LDA run on CaNb2O6 (Pbcn), -0.75% biaxial strain in the (001) plane finished: volume = 11.9 Å³ per atom [experimental value: unstrained CaNb2O6 (Pbcn): volume 12.41 Å³/atom (diffraction)]
PET-OMat-S (machine-learned potential) run on TiTaC2 (R-3m, rhombohedral) finished: volume = 10.7 Å³ per atom
PET-OMat-S (machine-learned potential) run on NiPtSi2 (P4mm, tetragonal), uniaxially strained by +3% along [100] finished: volume = 13.3 Å³ per atom
PBEsol run on Pd2PtFe (Fm-3m, cubic) finished: volume = 14.3 Å³ per atom
PET-OMat-S (machine-learned potential) run on Sn8AuNi (C222, orthorhombic) finished: volume = 25.0 Å³ per atom
PBEsol run on Ta2NbTi2C5 (R3m, rhombohedral), at a pressure of 4.5 GPa finished: volume = 10.4 Å³ per atom
PET-OMat-S (machine-learned potential) run on Ta3CN2 (Amm2), +2.4% uniaxial strain along [100] finished: volume = 11.9 Å³ per atom
r2SCAN run on berthierite (FeSb2S4), at a pressure of 2 GPa finished: volume = 19.5 Å³ per atom [experimental value: FeSb2S4 (Pnma) at ambient pressure: volume 21.77 Å³/atom (diffraction)]